Computed values

Within rVV10, orthorhombic YNiSi3 (Cmmm) is found to have a volume of 16.7 Å³ per atom. Measurements on YNiSi3 (Amm2) find a volume of 16.59 Å³/atom (diffraction).
CsCeCdSe3 (Cmcm) was studied in vdW-DF3-opt2, where its net moment equals 0.17 μB per atom.
triclinic FeGe(OH)6 (P1) was studied in PBE0, where its energy of formation equals -1.29 eV per atom.
tetragonal RuIn3 (P4_2/mnm) was studied in B3LYP, where its calculated least direct gap equals 1.33 eV.